- Be2 P4 Si1 Sn1 in I-4: GGA-PBEsol V/N 18.0 A^3/atom
- As5 B1 Ga3 In1 in R3m, at 2 GPa: PET-OMAD-S (machine-learned potential) V/N 21.3 A^3/atom
- As2 Co2 Ti1 in P-3m1, +0.5% uniaxial strain along [1-100]: GGA-PBEsol V/N 14.3 A^3/atom
- C4H4As8 in P2_1/c, at 8 GPa: GGA-PBEsol (remark: doubtful: it relaxed to a cell whose proportions differ from the given one's by over 8%) V/N 13.5 A^3/atom
- Be1 Se2 in Pa-3, at 2 GPa: PET-MAD-S 1.6 (machine-learned potential) V/N 16.9 A^3/atom
- Sr2Nb2O7 (strontium pyroniobate) in C2/m: SevenNet-0 (machine-learned potential) V/N 18.5 A^3/atom; vs expt.: Sr2Nb2O7 (Cmc21): volume = 13.58 Å³/atom (diffraction)
- Mn1 O6 Ra1 Te1 in P312, at 2 GPa: SCAN V/N 14.8 A^3/atom
- Pd2 Pt1 Zn6 in C2/m, -1.5% biaxial strain in the (001) plane: r²SCAN V/N 13.9 A^3/atom
- Cu1 Mo1 Ni4 in I422: EAM (force field) V/N 13.6 A^3/atom
- TiV5Cr2 in I4/mmm: GGA-PBEsol V/N 12.8 A^3/atom
- C32H22O2 in P2_1/c, at 2 GPa: rVV10 V/N 8.4 A^3/atom; vs expt.: C32H22O2 (P21/c) at ambient pressure: volume = 9.72 Å³/atom (93 K, diffraction)
- Nb2 Se6 Sr1 in P-31m: BLYP V/N 30.7 A^3/atom
- SnF4 (tin tetrafluoride) in C2/c, at 4 GPa: PET-OMat-S+D3(BJ) (machine-learned potential) V/N 11.2 A^3/atom; vs expt.: SnF4 (I4/mmm) at ambient pressure: volume = 13.01 Å³/atom (diffraction)
- Hf1 Rh3 Zr2 in Immm, -1.5% biaxial strain in the (001) plane: r²SCAN V/N 17.6 A^3/atom
- Ni1 Pt2 Ru3 in R3m: r²SCAN V/N 16.3 A^3/atom
- Gd3 Pb7 in Cmmm: r²SCAN V/N 28.8 A^3/atom
- Cs2InH5 in P4/mmm: vdW-DF2 V/N 23.6 A^3/atom
- Sn4SiCGe4 in P1, -0.5% biaxial strain in the (001) plane: r²SCAN V/N 23.7 A^3/atom
- Cd3 Mg1 Se4 in C2/m: r²SCAN V/N 22.4 A^3/atom
- Xe in Fm-3m: HSE06+D3 V/N 71.9 A^3/atom
- B4 Nb3 in Immm, +2% biaxial strain in the (100) plane: LDA V/N 10.4 A^3/atom; vs expt.: unstrained B4 Nb3 (Immm): volume = 10.97 Å³/atom (diffraction)
- Fe5 Ga4 Mn1 in P4/mmm: HSE (remark: doubtful: the cell isn't fully relaxed) V/N 14.1 A^3/atom
- CdSe (cadmium selenide) in I-43m: r²SCAN V/N 36.9 A^3/atom; vs expt.: CdSe (P63mc): volume = 28.05 Å³/atom (diffraction)
- PtNi4Al5 in P4/m, -3% biaxial strain in the (001) plane: GGA-PBEsol V/N 12.2 A^3/atom
- CeGaO3 in Pm-3m: PBEsol+D3 V/N 11.5 A^3/atom
- Bi1 O6 Sb1 Sr2 in R-3, at 8 GPa: PET-MAD-S 1.6 (machine-learned potential) V/N 14.0 A^3/atom
- Pb3Sn2Se5 in I4/mmm: MACE-MPA-0 (machine-learned potential) V/N 29.2 A^3/atom
- Co2Pd3Fe in Pmm2: AM05 V/N 12.8 A^3/atom
- Ca2 Cd3 La1 Pd1 Pt2 in Amm2: r²SCAN V/N 22.7 A^3/atom
- La1 Sn1 in Pm-3m: r²SCAN V/N 31.3 A^3/atom
- C4 Hf1 V2 W1 in C2/m: r²SCAN V/N 10.2 A^3/atom
- Br1 Cl1 O2 Tl2 in Pmm2: rev-vdW-DF2 V/N 22.5 A^3/atom